Simulation summary

## AlPbO3 (space group No. 162)
r²SCAN results
volume per atom: 14.9 Å3/atom

## NiIn4Cu2 (space group I4/mmm)
HSE06 results
volume per atom: 18.1 Å3/atom

## Mg3Hg2SSe4 (space group R3m)
r²SCAN results
volume per atom: 26.8 Å3/atom

## SrMg2TeO6 (space group R-3), at 7.5 GPa
PET-OMat-S+D3(BJ) (machine-learned potential) results
volume per atom: 12.2 Å3/atom

## In4N3P (space group Cm)
GGA-PBEsol results
volume per atom: 17.5 Å3/atom

## CsSrAs (space group P4/nmm)
rSCAN results
volume per atom: 41.7 Å3/atom

## Ti2TaSi6 (space group C222)
PET-OMAD-S (machine-learned potential) results
volume per atom: 14.0 Å3/atom

## AlN (space group No. 160), at 7.5 gigapascals
r²SCAN results
volume per atom: 10.1 Å3/atom
measured: AlN (P63mc) at ambient pressure: volume 10.43 Å³/atom (diffraction)